Ga6N2P3As (P3m1), +2% biaxial strain in the (0001) plane
functional: r2SCAN+rVV10+SOC
mean atomic volume: 18 Å³ per atom

LiCa$_2$BiO (P4/mmm, No. 123)
functional: PBEsol
formation energy: -1.7 eV atom⁻¹

MoP (P-6m2)
functional: PBEsol+SOC
calculated energy gap: 0.0 eV
experimental value: band gap 0 eV (a metal, no gap)

PtSe (P4$_2$/mmc, No. 131)
functional: PET-OMAD-S (machine-learned potential)
modulus of rigidity (Hill average): 18.01 GPa
Young's modulus (Voigt–Reuss–Hill average): 51.13 GPa
C11: 145.1 GPa
C12: 45.86 GPa
C13: 103.5 GPa
C33: 246.7 GPa

SrAl$_2$As$_2$ (P6$_3$/mmc, No. 194)
functional: TASK
effective mass of electrons: 0.32 m_e

IrNi$_5$ (Cmmm, No. 65), -1.5% equibiaxial strain in (010)
functional: SevenNet-l3i5 (machine-learned potential)
mean atomic volume: 11 Å³ per atom

Sn$_2$ZnO$_2$Cl$_2$ (C2/m, No. 12)
functional: vdW-DF3-opt1
calculated smallest valence-to-conduction band gap at the same k-point: 2.401 eV

AlPbO$_3$ (P-31m, No. 162)
functional: PBEsol
modulus of rigidity (Hill average): 33.01 GPa
Young's modulus (Voigt–Reuss–Hill average): 87.08 GPa
C11: 192.0 GPa
C12: 60.84 GPa
C13: 34.10 GPa

Lu$_3$Pd$_6$AgAu$_2$ (C2/m, No. 12)
functional: PBEsol
mean atomic volume: 17 Å³ per atom

monoclinic Al2SSeTe (Cm)
functional: PBEsol
formation energy: -0.7 eV atom⁻¹

Cu2SiS2Te (Imm2)
functional: HSE06
lattice constant a: 3.902 Å
lattice parameter b: 11.29 Å
c-axis lattice parameter: 5.593 Å
mass density: 4.676 g cm⁻³
⟨d$_{NN}$⟩: 2.258 Å
average distance from Te to its 4 nearest neighbors: 2.596 Å

HfTiZnIn (P4mm), -1.2% biaxial strain in the (001) plane
functional: r2SCAN
lowest zone-center optical phonon frequency (negative if imaginary): 92.77 cm⁻¹

CuMn$_2$InTe$_4$ (I-42m, No. 121)
functional: MACE-MPA-0+D3(BJ) (machine-learned potential)
B$_0$: 43 GPa

ordered CdSiP$_{1.5}$Sb$_{0.5}$ (C2, No. 5)
functional: LDA
formation energy: -0.1 eV atom⁻¹

CsBaSb (P4/nmm)
functional: r2SCAN
mean atomic volume: 55 Å³ per atom

BaCrNiAs2 (I-4m2)
functional: vdW-DF-cx
total magnetic moment per atom: 0.4 μB per atom

TaNb$_2$C$_2$ (Immm, No. 71), in the ZrNb$_2$C$_2$ lattice
functional: r2SCAN
electrical resistivity at 300 K: 40 μΩ-cm

orthorhombic barium silicide, uniaxial strain ∥ [001]: +1%
functional: PBEsol
calculated energy gap: 0.6 eV
experimental value: unstrained BaSi2 (Pnma): band gap 1.24 eV (diffuse reflectance)

yttrium monoaluminate (YAlO$_3$) (Imma, No. 74), under uniaxial strain of -3% in the [100] direction, other dimensions fixed
functional: DD-r2SCANH+SOC
calculated smallest valence-to-conduction band gap at the same k-point: 7.248 eV

ordered MgZn$_{0.75}$Hg$_{0.25}$As (P1, No. 1)
functional: PBE0
mean atomic volume: 21 Å³ per atom

Cu$_5$In (C2/m, No. 12), +1.5% equibiaxial strain in (001)
functional: r2SCAN
mean atomic volume: 13 Å³ per atom

GaAl2N3 (Imm2), at 6 GPa
functional: r2SCAN
remark: without LO-TO splitting
highest phonon wavenumber at q = 0 (without LO–TO splitting): 763 cm⁻¹

titanium orthosilicate (TiSiO$_4$) (I-4, No. 82)
functional: PBEsol
mean atomic volume: 20 Å³ per atom

cubic BAs (F-43m), +1.6% uniaxial strain along [110]
functional: DD-RSH-CAM
calculated energy gap: 1.7 eV
experimental value: unstrained BAs (F-43m): band gap 1.8 eV (approximate value)